How well do first-principles methods describe PtBr3 (R-3)?

Density: calculated: r2SCAN+rVV10 6.72 g/cm³ | expt.: 6.504 g/cm³
Formation energy: calculated: r2SCAN+rVV10 -0.322 eV/atom | expt.: -120.9 kJ/mol, or -0.3133 eV/atom (formation enthalpy, 298 K); -30.9 kcal/mol, or -0.335 eV/atom (formation enthalpy, 298 K)
Volume: calculated: r2SCAN+rVV10 26.87 Å³/atom | expt.: 27.06 Å³/atom (diffraction)
Cohesive energy: calculated: r2SCAN+rVV10 2.96 eV/atom | expt.: 2.67 eV per atom (heats of formation)